Crystal, Space group, Case, experimental value, Functional, Result
pseudobrookite ferric titanate, -, -, "formation enthalpy -1753.5 kJ/mol (pseudobrookite, 298 K)", r2SCAN+U, energy of formation -2.27 eV per atom
Bi2In2Sr, P6_3/mmc, no spin, -, r2SCAN+rVV10, density 6.86 g/cm³; cohesive energy 2.93 eV/atom; states at Fermi level 0.027 per eV per atom
InCs3O3, P2_1/c, (100) surface, -, DFT-r2SCAN, surface energy 0.18 J/m²
Ca5La3S8, R-3m, -, -, DFT-r2SCAN, net moment 0.00 μB per atom
MgNa2GeO4, Pc, -, -, DFT-r2SCAN, net moment 0.00 μB per atom
orthorhombic cadmium diphosphide, -, -, volume 23.07 Å³/atom (diffraction), r2SCAN+rVV10, volume 23.1 Å³ per atom
RhAsSe, Pbca, -, -, DFT-r2SCAN, net moment 0.00 μB per atom
Zn3Th, P6_3/mmc, -, -, DFT-r2SCAN, net moment 0.00 μB per atom